Calculations on the (010) facet of GeHfO4 (#11) (7.8 Å thick layer) with HSE06@PBE yield an ionization energy of 8.69 eV.
With WC, we obtain for Ga substituting for Sn in Cu2ZnSnS4 (I-4) (1 in 4) (remark: doubtful: it includes the strain energy of another functional's geometry) a substitution energy of -0.62 eV.
Calculations on AlNbTiC (#164) with PET-MAD-S 1.6 (machine-learned potential) yield a volume of 14.2 Å³ per atom.
With r2SCAN meta-GGA, we obtain for Ag substituting for Zn (site 5 of 5) in MgZn5O6 (Cm) (1 in 15) a substitution energy of 4.23 eV.
Calculations on PbHfBa2O6 (#123) with DFT (PBE) (remark: doubtful: it includes the strain energy of another functional's geometry) yield a formation energy of -2.51 eV per atom.
Calculations on the (110) facet of ZnTe (zinc telluride) (6.6 Å thick layer) with r2SCAN+D4 yield a surface energy of 0.43 J/m². Experiment gives it a surface energy of 0.56 J/m² ((110) face, fracture energy, fracture experiments).
With SevenNet-0 (machine-learned potential), we obtain for a neutral O-site vacancy (V_O) (next to 1 Ru and 2 Ti) in RuTiO4 (#113) (relative to the pure elements, supercell of 24 atoms) a formation energy of 2.63 eV.
Calculations on Sn2PbSi2Ge5 (C2) with MACE-MPA-0 (machine-learned potential) yield a shear modulus (Hill average) of 21.42 GPa, a Young's modulus (Hill average) of 56.03 GPa, a highest zone-centre vibration of the computed cell of 274.2 cm⁻¹ and an energy of mixing from Sn2Si3Ge5 and Sn2Pb3Ge5 in the C2 structure of 12.15 meV/atom.
With rev-vdW-DF2, we obtain for a substitutional vanadium impurity at the Mo site (site 4 of 4) in MoSTe (#156) (doped with 8.33% vanadium) (remark: doubtful) a lattice constant c of 26.32 Å.
Calculations on the (11-20) facet of Al5PAs3Sb (#160) (8.1 Å thick layer) with DFT (PBE) yield a calculated smallest direct gap of 1.240 eV.
Calculations on VNbTi2O8 (#21) with DFT (PBEsol) yield a density of 4.376 g/cm³, a mean distance to the nearest neighbour of 1.943 Å, a lattice constant a of 5.404 Å, a lattice constant b of 9.549 Å, a lattice constant c of 5.406 Å and a mean distance from V to its 6 nearest neighbours of 1.959 Å.
With DFT-LDA, we obtain for ilmenite magnesium titanate a volume of 10.0 Å³ per atom. Experiment gives it a volume of 10.26 Å³/atom (diffraction).
With DFT (PBE), we obtain for TiZrPbSrO6 (#25) a hole mass (harmonic mean over directions) of 0.574 m_e and a highest zone-centre vibration of the computed cell of 755.7 cm⁻¹.
Calculations on AlGaInSb3 (#156) with DFT (PBEsol) (remark: without LO-TO splitting) yield a highest zone-center phonon of 313 cm⁻¹.
With DFT (PBE), we obtain for HfBa2O4 (#139) a calculated smallest direct gap of 3.637 eV.
With DFT (PBEsol), we obtain for PtGeO3 (Cc) an electron effective mass of 0.78 electron masses.